Within PBEsol, Lu2Zn17 intermetallic in R-3m is found to have an average volume per atom of 14.9 Å³ per atom. As measured, it has a volume of 15.85 Å³/atom (diffraction).
TaVO5 in P21/m (at 3 GPa) was studied in r2SCAN, where its unit-cell parameter a equals 3.884 angstrom, its unit-cell parameter b equals 3.704 angstrom, its lattice parameter c equals 12.34 angstrom, its calculated density equals 5.833 g/cm³, its mean nearest-neighbor separation equals 1.796 angstrom and its smallest first-neighbour distance of vanadium equals 1.600 angstrom.
Within r²SCAN+D4, magnesium mercury sulfide (MgHg4S5) in I-4 is found to have an effective mass of electrons of 0.08 m_e.
ZnSnO2 in Pmm2 was studied in PBE+D3(BJ)+U, where its computed minimum direct band gap equals 1.301 eV.
hafnium tungsten oxide (HfWO5) in Pmn21 was studied in LDA, where its maximum first-shell W–neighbour separation r_max equals 2.086 angstrom.
titanium niobium vanadium silicide (Ti2NbVSi4) in Pmm2 was studied in MS2, where its average DOS within approximately ±0.2 eV of the Fermi level equals 0.567 states/eV per atom.
stishovite (SiO2) in P42/mnm was studied in PBEsol, where its average volume per atom equals 8.0 Å³ per atom. In experiments on SiO2 (P42/mnm), the volume is 7.77 Å³/atom (300 K, diffraction).
CuHg3 intermetallic in Fm-3m was studied in PBE (remark: doubtful: it includes the strain energy of another functional's geometry), where its relative energy E_rel (reference: Pm-3m structure) equals 26.63 meV per atom.
Within r2SCAN, tetragonal TiBaO3 (+1.6% [001] uniaxial strain, lateral dimensions fixed) (remark: doubtful) is found to have an effective mass of electrons of 0.72 m_e. Experiment gives TiBaO3 (P4mm) an electron mass of 6.5 m_e (n-type).
B20 RuGe in P213 (P = 3 GPa) was studied in r2SCAN, where its unit-cell parameter a equals 4.832 angstrom, its calculated density equals 10.23 g/cm³, its mean nearest-neighbor separation equals 2.445 angstrom, its smallest first-neighbour distance of germanium equals 2.445 angstrom, its maximum first-shell Ge–neighbour separation r_max equals 2.470 angstrom and its volumetric change equals -1.526 %. Measurements on RuGe (FeSi type, P213) at ambient pressure find a = 4.846 Å (x-ray diffraction).
Within PET-OMAD-S+D3(BJ) (machine-learned potential), mercury cadmium selenide (HgCdSe2) in P3m1 (shear strain of +1.5% between the [1-100] and [0001] directions) is found to have an E(ε) − E(0) of 0.200 meV per atom and a shear stress τ of 0.155 GPa.
Within GLLB-SC, Sb2SSeTe in R3m ((0001)-plane biaxial strain: +0.75%) is found to have an effective mass of electrons of 0.27 m_e.